Computed values

formula & symmetry & system & measured & theory & remark & result \\
\hline
Ti2Ga6C & Fm-3m & - & - & DFT-PBEsol & doubtful & average nearest-neighbor distance 2.285 Å \\
rhombohedral Li$_3$AgBr$_4$ & R$\bar{3}$m & - & - & SevenNet-l3i5+D3(BJ) (machine-learned potential) & - & formation energy -1.42 eV atom⁻¹ \\
YCoAgB2 & I-4m2 & - & - & PET-OMat-S (machine-learned potential) & - & lowest optical-branch frequency at the BZ center (negative for an imaginary mode) 127.9 1/cm \\
rhombohedral ordered Si$_{0.5}$Ge$_{0.5}$ & R3m & (0001) biaxial strain, ε = +1% & - & GFN1-xTB (tight binding) & - & mean atomic volume 23.4 Å³ per atom \\
rhombohedral aluminum carbide & - & biaxially strained by +4.5% in the (0001) plane, cell otherwise fixed & - & DFT-HSE06 & - & calculated smallest direct gap 2.779 eV \\
cubic rubidium chloride & Fm$\bar{3}$m & constrained to the RbBr lattice & unstrained RbCl (rocksalt, Fm-3m): band gap = 8.2 eV (80 K, direct, Γ15(3/2)-Γ1 interband threshold, optical absorption) & GW (G0W0@PBE) & - & calculated bandgap 7.52 eV \\
rhombohedral InGaPAs & R3m & constrained to the InGaPSb lattice & - & PET-OMat-S (machine-learned potential) & - & shear modulus (VRH average) 30.65 GPa; Young's modulus (Voigt–Reuss–Hill average) 69.71 GPa; elastic stiffness coefficient c$_{11}$ 75.66 GPa; elastic stiffness coefficient c$_{12}$ 13.01 GPa; elastic stiffness coefficient c$_{13}$ 6.44 GPa; elastic stiffness coefficient c$_{33}$ 85.17 GPa \\
tetragonal AlH$_2$F & P4/mmm & - & - & SCAN & - & calculated smallest direct gap 4.462 eV \\
orthorhombic ordered Ti$_{0.5}$Hf$_{0.5}$O$_2$ & Pnc2 & - & - & GW (G0W0@PBE) & - & calculated smallest direct gap 4.970 eV \\
CdZnCl4 & - & sheet, +0.5% biaxial strain in its plane & - & DFT-PBE & - & average nearest-neighbor distance 2.528 Å; thickness between the outermost atoms 2.828 Å; shortest center-to-vertex distance in the Cl coordination polyhedron 2.486 Å; maximum first-shell Cl–neighbour separation r$_{max}$ 2.658 Å \\
orthorhombic Ni$_3$Ag$_3$Sn$_2$ & Pmm2 & - & - & MACE-MPA-0 (machine-learned potential) & - & lowest optical-branch frequency at the BZ center (negative for an imaginary mode) 55.84 1/cm \\
CdS & - & sheet & - & HSE06@PBE & - & calculated smallest direct gap 3.187 eV \\
trigonal In$_3$P$_2$Sb & P3m1 & - & - & DFT-PBE & doubtful & elastic stiffness coefficient c$_{44}$ 21.58 GPa; VRH Poisson's ratio 0.310; empirically predicted hardness H$_V$ 3.199 GPa; v$_L$ (polycrystal) 3.948 km s⁻¹; isotropic aggregate V$_S$ 2.072 km s⁻¹; Θ$_D$ (elastic) 223.0 K \\
tetragonal ScCuMn$_2$S$_4$ & P4/mmm & pressure: 4 GPa & - & DFT-PBE & - & mean atomic volume 15.4 Å³ per atom \\
orthorhombic ordered Sn$_{0.5}$Si$_{0.5}$O$_2$ & Cmmm & - & - & GLLB-SC & - & CBM effective mass 0.33 m₀ \\
rock-salt gallium nitride & Fm$\bar{3}$m & -0.8% uniaxial deformation along [111] & unstrained GaN (wurtzite, P63mc): hole mass = 0.8 m_e (approximate) & DFT-PBE & - & harmonic mean of the directional hole effective masses 0.652 m₀; energy relative to the unstrained structure 0.899 meV/atom; uniaxial stress (tension positive) -3.741 GPa \\
monoclinic Pb$_7$SeTe$_6$ & C2/m & - & - & DFT-PBE & doubtful: it includes the strain energy of another functional's geometry & formation energy -0.41 eV atom⁻¹ \\
HfPtS4 & P2/m & -3.6% biaxial strain in the (100) plane & - & revPBE & - & calculated bandgap 0.51 eV \\
rhombohedral Pb$_2$SnMg$_2$S$_5$ & R3m & - & - & PET-MAD-S 1.6 (machine-learned potential) & without LO-TO splitting & top zone-centre optical mode 330 1/cm \\
orthorhombic calcium carbonate & Pnma & - & volume = 12.52 Å³/atom (diffraction) & DFT-r2SCAN & - & mean atomic volume 12.5 Å³ per atom \\
cubic YVO$_3$ & Pm$\bar{3}$m & - & YVO3 (Pnma): volume = 11.14 Å³/atom (diffraction) & PBE+U & not the ground state; doubtful & mean atomic volume 11.6 Å³ per atom \\
tetragonal Mg$_7$MnAs$_4$ & P$\bar{4}$2m & pressure: 1 GPa & - & RPBE & - & density of electronic states g(E) within roughly 0.4 eV on either side of the Fermi level 0.477 states/eV per atom; spin polarisation of the electronic states near the Fermi level -26.40 %; maximum spin magnetic moment on a single atom 3.621 μB \\
tetragonal InGa$_2$B$_2$P$_5$ & I$\bar{4}$m2 & - & - & HSE03 & - & calculated smallest direct gap 0.999 eV \\
trigonal ScGaAl$_2$N$_4$ & P3m1 & P3m1 ordered phase, 30% dissimilar pairs & - & MACE-MPA-0 (machine-learned potential) & - & mean atomic volume 11.8 Å³ per atom \\